Simulation summary

| Crystal | Symmetry | System | Functional | Remark | Result | expt. |
|---|---|---|---|---|---|---|
| NaMgLaTeO6 | P21/m | Cs substituting for Na, 1 in 4 | DFT-PBEsol | - | cell parameter a 5.603 Å; lattice parameter b 5.574 Å; lattice parameter c 7.958 Å; ⟨d⟩ from the doped site to its 7 NNs 2.904 Å; relative change in volume per atom 2.716 % | - |
| monoclinic intermetallic FeCo<sub>5</sub>Ga<sub>6</sub> | C2/m | Si substitutional on Ga (Si<sub>Ga</sub>) (next to 6 Co and 2 Fe), substituted fraction x = 1/12 | DFT-PBEsol | - | energy of substitution -0.6 eV | - |
| BaIn2Te4 | I422 | (100) surface, 16.9 Å film | hybrid DFT (HSE06) | - | γ<sub>surf</sub> 0.2 J m-2 | - |
| Mg3Pt3Zn2 | P63/mcm | Ga substituting for Zn, 1 in 8 | DFT (r2SCAN) | - | cell parameter a 7.689 Å; lattice parameter c 5.129 Å; ⟨d⟩ from the doped site to its 8 NNs 2.647 Å; relative change in volume per atom 0.194 % | - |
| trigonal intermetallic Li<sub>3</sub>TbBi<sub>2</sub> | P-3m1 | - | DFT-PBEsol | - | V/N 22 Å³/atom | volume = 22.48 Å³/atom (200 K, diffraction) |
| tetragonal CuBaPS<sub>4</sub> | I-4 | Co substitutional on Cu (Co<sub>Cu</sub>), substituted fraction x = 1/4 | DFT (r2SCAN) | - | total spin moment per cell 2 Bohr magnetons; maximum site-projected spin moment 1.836 Bohr magnetons | - |
| tetragonal intermetallic MgLaSn<sub>2</sub> | I-42m | Au substitutional on Mg (Au<sub>Mg</sub>), substituted fraction x = 1/8 | hybrid DFT (HSE06) | - | D(E) averaged from about 0.4 eV below to about 0.4 eV above E<sub>F</sub> 0.242 states/eV per atom | - |
| tetragonal intermetallic ScTi<sub>2</sub>Ga<sub>4</sub> | I4/mmm | neutral Sc-on-Ga antisite defect (Sc<sub>Ga</sub>), 28-atom simulation cell | DFT (r2SCAN) | - | D(E) averaged from about 0.4 eV below to about 0.4 eV above E<sub>F</sub> 0.757 states/eV per atom | - |
| BaCuSnSb | Cmcm | (100) surface, 11.8 Å film | DFT (r2SCAN) | - | ⟨d<sub>NN</sub>⟩ 2.854 Å; slab thickness between the outermost nuclei 10.11 Å; min. internuclear distance 2.590 Å | - |
| hexagonal intermetallic Ba<sub>2</sub>LaAg<sub>6</sub> | P6/mmm | - | DFT (r2SCAN) | - | V/N 28 Å³/atom | - |
| tetragonal lanthanum rhodium carbide LaRhC<sub>2</sub> | P4<sub>1</sub> | neutral La vacancy defect (Vac<sub>La</sub>), 32-atom supercell, elemental reference states | DFT-PBEsol | - | defect formation energy 5.4 eV | - |
| tetragonal intermetallic MgIn<sub>2</sub>Ga<sub>2</sub> | P4/mbm | (100) facet, film thickness 7.2 Å | BEEF-vdW | doubtful: it includes the strain energy of another functional's geometry | γ<sub>surf</sub> 0.5 J m-2 | - |